{"compound": "Ta2HfN3", "space_group": "P-6m2", "system": "on the lattice of Ta2NbN3", "method": "GGA-PBE", "density of electronic states g(E) within roughly 0.4 eV on either side of the Fermi level [states/eV per atom]": 0.328}
{"compound": "MgO (magnesia)", "method": "DFT-LDA", "atomic volume [Å^3/atom]": 9, "measured": "volume 9.44 Å³/atom (diffraction)"}
{"compound": "HfSSe", "space_group": "#156", "system": "+4.5% shear strain between [1-100] and [11-20]", "method": "PBE+D3(BJ)", "minimum optical phonon frequency ω_min at the Γ point (imaginary modes negative) [1/cm]": 106.9}
{"compound": "NiBr2", "system": "sheet", "method": "HSE", "computed energy band gap [eV]": 3.3}